Calculations on the (100) face of orthorhombic PdInSn2 in Cmce, #64 with r2SCAN+rVV10 yield a surface energy of 0.76 J/m². With ensemble Monte Carlo (on r2SCAN's valleys corrected by HSE06), we obtain for SrCa2P2 in P-3m1 an electron mobility along the field by Monte Carlo at 600 K of 12 cm²/(V s), a mean energy of electrons at 100 kV/cm and 600 K of 0.090 eV, a mean velocity of electrons over their first 50 nm at 100 kV/cm and 600 K of 0.12 10⁷ cm/s and a drift velocity of electrons at 100 kV/cm and 600 K of 0.12 10⁷ cm/s. With DFT (r2SCAN), we obtain for Sc4ZrN4 in Cm a net magnetic moment of 0.00 μB per atom. With r2SCAN+rVV10, we obtain for monoclinic In2Se3 in Cc, #9 a formation energy of -0.67 eV per atom. Experiment gives In2Se3 (phase not stated) a formation enthalpy of -82 kcal/mol (298 K). With r2SCAN's bands fitted to HSE06's (with spin-orbit coupling), we obtain for orthorhombic La3BiO7 in Cmcm, #63 a band gap of the bands used, in HSE06 with spin-orbit coupling of 2.76 eV. With DFT (r2SCAN), we obtain for rhombohedral Hf4ZnC2N in R-3m, #166 a volume of 13.9 Å³ per atom. Calculations on orthorhombic Nb2Pd3Se8 in Pbam, #55 with hybrid DFT (HSE06) yield a calculated least direct gap of 0.99 eV. Calculations on orthorhombic FeSeO4 in Cmcm, #63 with r2SCAN+U yield a volume of 12.6 Å³ per atom. With phonons alone in r2SCAN, at 300 K, we obtain for Sr2Zn3Al in P-6m2 a mean free path of electrons at 300 K in r2SCAN, with any correction for spin-orbit coupling of 5.1 nm and a phonon-limited resistivity at 300 K in r2SCAN, with any correction for spin-orbit coupling of 27.26 μΩ cm. Calculations on cubic Rb2NaCuF6 in Fm-3m, #225 (temperature: 300) with hybrid DFT (HSE06) yield a share of the heat-carrying phonons' scattering that is by four-phonon collisions at 300 K by the Boltzmann equation in HSE06 of 23.9 % and a free path beyond which half of the heat is carried at 300 K by the Boltzmann equation in HSE06 of 19.8 nm. With r2SCAN+rVV10, we obtain for the (121) surface of Y3AuO in Pnma a work function of 2.78 eV. Calculations on rhombohedral Tb7RhI12 in R-3, #148 with hybrid DFT (HSE06) yield a formation energy of -1.46 eV per atom. With hybrid DFT (HSE06), we obtain for monoclinic MgSc2Te4 in C2/m, #12 a net magnetic moment of 0.00 μB per atom. Calculations on YZr2Sn in Cmcm with r2SCAN, for the best-conducting or the mean polarisation (remark: above a zero of ε1 at 0.43 eV that is too damped to count) yield an energy of the lowest plasmon for the best-conducting or the mean polarisation of 14.60 eV. With hybrid DFT (HSE06), we obtain for orthorhombic NdGaO3 (remark: 4f levels left out) a calculated least direct gap of 5.67 eV and a calculated band gap with spin-orbit coupling of 5.60 eV. In experiments on it, the smallest direct gap is 6.29 eV (generalized ellipsometry) and the band gap is 3.8 eV (single crystal). With r2SCAN+rVV10, we obtain for tetragonal MgSnP2 in I-42d, #122 a density of 3.43 g/cm³, an energy above competing phases of -4 meV/atom and a cohesive energy of 3.50 eV/atom.